- Sc2MgSe4 spinel: DFT-PBEsol calculated direct gap Eg,dir 1.008 eV [measured: optical gap = 2.3 eV (a weak edge, below a stronger one near 2.8 eV, at 295 K, from a Tauc plot of absorption, on a powder)]